Computed values

GGA-PBEsol predicts that uranyl oxide [P6/mmm] has a mean atomic volume of 13.4 Å3/atom. Experimentally, UO3 (Pm-3m) has a volume of 17.82 Å³/atom (diffraction). GFN1-xTB (tight binding) gives InGa6N7 [R3m] (-1.5% uniaxial strain along [1-100]) a mean atomic volume of 13.3 Å3/atom. SG4 gives Pd6Pt [C2/m] a mean atomic volume of 14.6 Å3/atom. SOGGA gives Nb3Ta2W3 [Immm] a mean atomic volume of 16.7 Å3/atom. GGA-PBEsol gives cubic perovskite lead hafnium oxide a mean atomic volume of 13.9 Å3/atom. Measurements on PbHfO3 (Pbam) find a volume of 13.97 Å³/atom (diffraction). GGA-PBEsol predicts that ordered Sn2HgS1.5Te1.5 [Pm] has a mean atomic volume of 28.6 Å3/atom. optPBE-vdW gives ordered RuSi0.5Ge0.5 [Fm-3m] a mean atomic volume of 13.5 Å3/atom. MACE-MPA-0 (machine-learned potential) predicts that Cs2MgSi [Cmcm] has a mean atomic volume of 42.7 Å3/atom.